BrCl3KPdRb [Pm, #6]
functional: DFT-r2SCAN
mean electron effective mass: 1.06 electron masses

cubic perovskite CaO3Ti
functional: DFT-PBEsol
lowest optical phonon at the zone centre (negative if imaginary): -136.1 cm⁻¹

HfZn3 [Pm-3m, #221]
functional: DFT-PBEsol
lowest optical phonon at the zone centre (negative if imaginary): 111.1 cm⁻¹

Cd3Se2Te3Zn2 [Imm2, #44], pressure: 2 GPa
functional: MACE-MPA-0 (machine-learned potential)
volume: 29.9 Å³ per atom

Na3AgAu2F6 [C2/m]
functional: DFT-PBEsol
bulk modulus: 42 GPa

AgCuGe2La2 [P-6m2, #187]
functional: r2SCAN+SOC
formation energy: -0.72 eV per atom

fluorite CaF2, -1.5% [110] uniaxial strain
functional: GLLB-SC
computed smallest direct gap: 13.24 eV
experiment: unstrained CaF2 (fluorite, Fm-3m): smallest direct gap = 11.7 eV (single crystal, Γ15-Γ1 interband transition, above exciton peak, reflection spectra)

Cd2Mg2S3Te [R3m, #160]
functional: DFT-PBEsol
volume: 25.8 Å³ per atom

O5Ta2 [Pmmn, #59], biaxial ε∥ = -1.6%, (100) plane
functional: DFT-r2SCAN
energy relative to the unstrained cell: 9.102 meV/atom
mean in-plane stress, positive in tension: -7.134 GPa

S2Se4SnZr2 [P3m1, #156]
functional: rVV10
volume: 25.3 Å³ per atom

CdHgSSe3Zn2 [Cm, #8], biaxial ε∥ = +1.5%, (001) plane
functional: DFT-HSE06
lattice constant a: 13.97 Å
lattice constant b: 4.178 Å
lattice constant c: 7.110 Å
density: 5.810 g/cm³
mean distance to the nearest neighbour: 2.484 Å
shortest distance from Zn to its first shell of neighbours: 2.423 Å

Cl2Cs2I2Sn [I4/mmm, #139], biaxial ε∥ = +0.8%, (100) plane
functional: DFT-PBEsol
lowest optical phonon at the zone centre (negative if imaginary): 24.83 cm⁻¹

Ba2CuIO2 [R-3m, #166]
functional: DFT-r2SCAN
remark: doubtful
hole mass (harmonic mean over directions): 5.647 m_e

AuPt [P6_3/mmc, #194]
functional: DFT (LDA)
volume: 15.8 Å³ per atom

Pb3SSe2 [P-3m1, #164]
functional: DFT-PBEsol
formation energy: -0.54 eV per atom

Sn3V [I4/mmm, #139]
functional: HISS
density of states within about 0.2 eV of the Fermi level: 0.400 states/eV per atom
spin polarisation near the Fermi level: 2.93 %

O2Ti5Zr [Imm2, #44]
functional: SevenNet-l3i5 (machine-learned potential)
remark: doubtful: the cells may differ in a second way, such as a distortion that only some of them made, so their differences needn't come from the stated change
volume: 14.6 Å³ per atom

O4SeSr [I4_1/a, #88]
functional: DFT-r2SCAN
volume: 13.9 Å³ per atom
experiment: O4SeSr (P21/c): volume = 14.52 Å³/atom (diffraction)

GeSiTi [F222, #22]
functional: DFT-PBEsol
electron-phonon coupling constant λ: 0.288
electrons' mean free path at 300 K: 11.27 nm

Hf4InN2Pt [P-6m2, #187]
functional: PBEsol+SOC
remark: doubtful: it includes the strain energy of another functional's geometry
formation energy: -1.25 eV per atom

InO2Rb [R3m, #160]
functional: mBJ
mean electron effective mass: 0.40 electron masses

Cs2Be2PAs [P-6m2]
functional: DFT-PBEsol
shear modulus (Hill average): 31.05 GPa
Young's modulus (Hill average): 74.73 GPa
elastic constant C11: 107.8 GPa
elastic constant C12: 27.30 GPa
elastic constant C13: 6.74 GPa
elastic constant C33: 86.87 GPa

V4Se4Br3Cl [Cm]
functional: HSE06+D3(BJ)
net magnetic moment: 0.67 μB per atom

SbSc4Te4 [C2/m, #12], -3% [001] uniaxial strain
functional: r2SCAN+D3(BJ)-ATM
density of states within about 0.2 eV of the Fermi level: 0.329 states/eV per atom
energy relative to the unstrained cell: 5.298 meV/atom
uniaxial stress, positive in tension: -2.082 GPa